Calculated properties

DFT (PBEsol) run on ordered Hg0.5Zn0.5Se (space group P3m1) finished: D_calc = 6.880 g cm⁻³, mean distance to the closest neighbouring atom = 2.503 Å, unit-cell edge length a = 4.145 Å, c-axis length = 6.877 Å, mean distance between the mercury site and the 4 closest atoms = 2.628 Å
DFT (PBE) run on Cs2RbCl3 (space group P-3m1) finished: mixing energy relative to CsCl and RbCl in the Pm-3m structure = 6.085 meV per atom
GW (G0W0 from PBE) run on fluorite-type HgF2 finished: calculated bandgap = 2.55 eV
DFT (PBE) run on Al2AsP (space group R-3m) finished: atomic volume = 17.5 A^3/atom
DFT (PBEsol) run on MgSiNi3 (space group Pm-3m) finished: average DOS within approximately ±0.2 eV of the Fermi level = 0.573 states/eV per atom, C11 = 297.7 GPa, C12 = 23.95 GPa, C44 = -5.92 GPa
PET-OMAD-S (machine-learned potential) run on CaIrSi3 (space group I4mm) finished: enthalpy of formation = -0.68 eV atom⁻¹
rigid-ion Morse (force field) run on periclase (MgO), biaxially strained by -2.4% in the (001) plane finished: elastic strain energy = 12.45 meV per atom, ⟨σ∥⟩ (tension positive) = -9.263 GPa
DFT (r2SCAN) run on AlB2-type ZrB2 (space group P6/mmm) finished: atomic volume = 10.3 A^3/atom; vs experimental value: volume 10.18 Å³/atom (diffraction)